Computed values

Formula & Symmetry & System & experimental value & Functional & Remark & Magnetic moment [μB/atom] \\
\hline
Ba$_3$NbFe$_2$S$_9$ & P$\bar{3}$m1, no. 164 & at 1 GPa & - & DFT-PBEsol & - & 0.44 \\
Pt2Fe5Pd3 & P2/m & - & - & AM05+SOC & - & 1.60 \\
Mn$_2$Co$_3$Sn & P$\bar{3}$m1, no. 164 & - & - & DFT (r2SCAN) & - & 1.55 \\
Mn$_3$IrRhSe$_8$ & Cm, no. 8 & at 4 GPa & - & HSEsol & not the ground state; doubtful: this method may have relaxed the cell to another structure than the given one & 0.85 \\
H$_4$NiO$_2$I$_2$ & Pmna, no. 53 & at 2.5 GPa & - & hybrid DFT (HSE06) & - & 0.22 \\
CuPt$_4$Ni$_3$ & I4/mmm, no. 139 & - & - & BEEF-vdW & - & 0.44 \\
Ag$_2$FeSiS$_4$ & Pc, no. 7 & spins up-down-up-down & - & DFT (r2SCAN) & - & 0.00 \\
MoSn$_2$S$_4$Se$_2$ & C2/m, no. 12 & +2% biaxial strain in the (001) plane, other dimensions held & - & rev-vdW-DF2 & - & 0.09 \\
IrCo$_3$ & Imm2, no. 44 & - & - & AM05 & - & 1.27 \\
CrFe$_5$Pt & R3m, no. 160 & - & - & SOGGA11 & - & 1.20 \\
V$_2$S$_3$O$_9$ & P1, no. 1 & - & - & DFT (r2SCAN) & - & 0.00 \\
bcc Fe & Im-3m & - & saturation moment per atom 2.2 μB (bcc) & DFT (r2SCAN) & - & 2.64 \\
ZrTiCo$_2$ & Fm$\bar{3}$m, no. 225 & -1.6% biaxial strain in the (111) plane & - & WC & - & 0.38 \\
Hf6IrCo & I4/mmm & - & - & DFT (r2SCAN) & - & 0.00 \\
Ni$_7$Sn & P$\bar{6}$m2, no. 187 & -1.2% biaxial strain in the (0001) plane & - & DFT (r2SCAN) & - & 0.43 \\
cubic perovskite caesium manganese chloride & - & +1.5% biaxial strain in the (001) plane & - & hybrid DFT (HSE06) & - & 0.00 \\
Ti$_4$CoAg & P4/mmm, no. 123 & - & - & DFT (r2SCAN) & - & 0.08 \\
Ba$_2$FeGaO$_5$ & Ima2, no. 46 & - & - & PBE+U & - & 0.00 \\
MnFe$_2$Si & Pm$\bar{3}$m, no. 221 & - & MnFe2Si (Fm-3m): saturation moment per atom 0.575 μB (saturation magnetization) & DFT-PBEsol & not the ground state & 0.75 \\
Fe5CoNi6 & Immm & on the lattice of Fe5CoPt6 & - & DFT (r2SCAN) & - & 1.87 \\
Mn2FeAs & F-43m & +3% biaxial strain in the (110) plane & - & DFT (LDA) & - & 0.75 \\
C$_{14}$H$_{10}$Cl$_4$FeO$_2$S$_7$ & P$\bar{1}$, no. 2 & at 4 GPa & - & r2SCAN+D3(BJ)+SOC & - & 0.13 \\
CMn2 & C2/m & spins up-down-up-down & - & DFT (r2SCAN) & - & 0.00 \\
Fe$_2$CoNiGe$_8$ & Immm, no. 71 & - & - & hybrid DFT (HSE06) & - & 0.14 \\